First-principles data

DFT-PBEsol predicts that HgCd4Te5 (space group No. 160) ((0001) biaxial strain, ε = -1.6%) has a volume of 33.7 Å³/atom. DFT-PBE predicts that Mn5SiC2 (space group No. 140) has a volume of 9.4 Å³/atom. DFT-PBEsol predicts that Ba2NbSnO6 (space group P4/mmm) (at 5 GPa) has a density of states N(E) averaged over approximately EF ± 0.2 eV of 0.304 states/eV per atom. DFT-PBE predicts that NbYCd2O6 (space group No. 9) (using the Mg2YNbO6 cell parameters) has a computed Eg (direct) of 2.940 eV. PET-OMat-S (machine-learned potential) gives CrMoN2 (space group P3m1) a volume of 9.2 Å³/atom. PET-OMAD-S (machine-learned potential) predicts that FeSbAs (space group No. 31) has a volume of 17.0 Å³/atom. DFT-PBEsol predicts that ReTiSe4 (space group No. 187) (at p = 1.5 GPa) has a density of states N(E) averaged over approximately EF ± 0.2 eV of 0.744 states/eV per atom. DFT-PBEsol predicts that SnTiSr2O6 (space group No. 87) has a lattice parameter a of 5.576 Å, a unit-cell parameter c of 8.020 Å, a density of 5.831 g/cm³, an average nearest-neighbor distance of 2.089 Å, a shortest Ti–X distance (X in the first shell) of 1.952 Å and a maximum distance from Ti to its first-shell neighbors of 1.956 Å. mBJ predicts that rutile-type vanadium(II) fluoride (+1% (001) biaxial strain, out-of-plane dimension fixed) has a computed band gap Eg of 3.73 eV. DFT-PBE predicts that MgBaNa2P2O8 (space group No. 147) ((0001) biaxial strain, ε = -0.75%) has a strain perpendicular to the (0001) plane of 0.549 %. MACE-MPA-0 (machine-learned potential) predicts that ZnCd2S3 (space group No. 156) has a VRH shear modulus G of 18.07 GPa, a VRH-averaged elastic modulus E of 48.79 GPa, a c11 of 82.94 GPa, a c12 of 39.51 GPa, a c13 of 35.77 GPa and a c33 of 101.0 GPa. optB88-vdW predicts that a 2D slab of SnZrS2Se2 (uniaxially strained by -1% along a shortest lattice vector) (remark: doubtful: this method may have relaxed the cell to another structure than the given one) has a total energy per atom referenced to zero strain of 0.946 meV atom⁻¹. DFT-HSE06 gives Mo2S3Se (space group No. 25) a computed band gap Eg of 1.25 eV. In experiments on Mo2S3Se (alloy, P63/mmc), the optical gap is 1.79 eV (1 layer, photoluminescence). DFT-PBE gives Al2InSc3N6 (space group No. 99) ((001) biaxial strain, ε = +0.8%) a strain perpendicular to the (001) plane of -0.621 %. PBE+D3(BJ) gives GeBi2I2 (space group No. 166) ((0001) biaxial strain, ε = +2.4%) a strain perpendicular to the (0001) plane of -1.920 %. MACE-MPA-0 (machine-learned potential) predicts that GaInY2O6 (space group No. 187) (+2% (0001) biaxial strain, out-of-plane dimension fixed) has a total energy per atom referenced to zero strain of 10.79 meV atom⁻¹ and an average in-plane stress (tensile positive) of 5.975 GPa. HSE06@PBE gives IrTaS4 (space group No. 31) (+1.6% (001) biaxial strain, out-of-plane dimension fixed) a computed Eg (direct) of 1.197 eV. revPBE predicts that HfC (space group Fm-3m) (on the lattice of TaC) has a density of states N(E) averaged over approximately EF ± 0.2 eV of 0.138 states/eV per atom. B3LYP predicts that In2Ag2SeTe3 (space group No. 5) ((001) biaxial strain, ε = -2.4%) has a computed band gap Eg of 1.27 eV. DFT-r2SCAN predicts that chalcopyrite magnesium silicon nitride (space group No. 122) ((001) biaxial strain, ε = -2.4%) has a lattice parameter a of 4.477 Å, a unit-cell parameter c of 8.294 Å, a density of 3.212 g/cm³, an average nearest-neighbor distance of 1.825 Å, a shortest Si–X distance (X in the first shell) of 1.746 Å and a maximum distance from Si to its first-shell neighbors of 1.746 Å. Measurements on unstrained MgSiN2 (Pna21) find a density of 3140 kg/m³, or 3.14 g/cm³ (ceramic, 300 K). DFT-PBEsol predicts that As3Sb (space group Pm) has a volume of 23.3 Å³/atom. DFT-PBEsol predicts that RbBr2Cl (space group No. 123) has a volume of 41.7 Å³/atom. DFT-PBE gives GaInNSb (space group No. 6) (remark: doubtful: it includes the strain energy of another functional's geometry) a ΔHf of 0.16 eV/atom. DFT-PBE predicts that cubic perovskite KZnF3 (space group Pm-3m) (-0.8% uniaxial strain along [001]) (remark: without LO-TO splitting) has a maximum zone-center phonon frequency (no LO-TO splitting) of 395 1/cm. In experiments on unstrained KZnF3 (cubic perovskite, Pm-3m), the highest zone-centre phonon is 440 cm⁻¹ (highest of three infrared-active f1u modes, infrared absorption).